rev-vdW-DF2 run on monoclinic WPtSe₂Te₂ (Pm) finished: DOS within ~0.2 eV of EF = 0.419 states/eV per atom
PBEsol run on tetragonal rubidium lithium magnesium fluoride (RbLiMgF₄) (P4/mmm), at 4 GPa finished: electron effective mass m* = 0.56 m_0
PBE run on orthorhombic GeHf₂O₆ (C222), +1% biaxial strain in the (100) plane finished: average volume per atom = 22.7 A^3/atom
PET-MAD-S 1.6 (machine-learned potential) run on rhombohedral KCsClI (R3m) finished: bulk modulus K = 13 GPa
Stillinger-Weber (force field) run on monoclinic Cd₄S₃Se (Cm), -3% biaxial strain in the (001) plane finished: strain energy = 18.40 meV/atom, mean in-plane normal stress in the tension-positive convention = -3.996 GPa
PBEsol run on rutile (titanium dioxide), +1% biaxial strain in the (001) plane (remark: doubtful) finished: softest optical mode frequency at q = 0 (negative if unstable) = 44.14 1/cm
PBEsol run on tetragonal yttrium rhodium silicide (YRh₂Si₂) (I4/mmm), at 4 GPa finished: DOS within ~0.2 eV of EF = 0.409 states/eV per atom
PBEsol run on cubic double perovskite BYNO, -3% uniaxial strain along [111] finished: average volume per atom = 14.7 A^3/atom [experimental value: unstrained Ba2YNbO6 (Fm-3m): volume = 14.99 Å³/atom (diffraction)]